Calculated properties

formula  space group  system  method  remark  result  experimental value
InSbO4  P-4m2  -  GGA-PBEsol  doubtful  density of states within about 0.2 eV of the Fermi level 0.027 states/eV per atom  -
Sr2NbTiO6  No. 123  -2% uniaxial strain along [001]  GGA-PBEsol  -  density of states within about 0.2 eV of the Fermi level 0.192 states/eV per atom; energy relative to the unstrained cell 5.618 meV/atom; uniaxial stress, positive in tension -7.118 GPa  -
Fe3Si  No. 194  -  GGA-PBEsol  -  density of states within about 0.2 eV of the Fermi level 1.152 states/eV per atom; spin polarisation near the Fermi level 0.08 %; largest spin moment on one atom 1.555 μB  Fe3Si (Fm-3m): ordered moment = 1.2 μB (for Fe)
TaRuCoPt  P4mm  -  GGA-PBE  -  density of states within about 0.2 eV of the Fermi level 1.041 states/eV per atom; mean Fermi velocity 2.263 10⁵ m/s; spin polarisation near the Fermi level -2.64 %; Drude plasma energy (mean over directions) 4.080 eV; Drude plasma energy (in the basal plane) 4.298 eV; Drude plasma energy (along c) 3.604 eV  -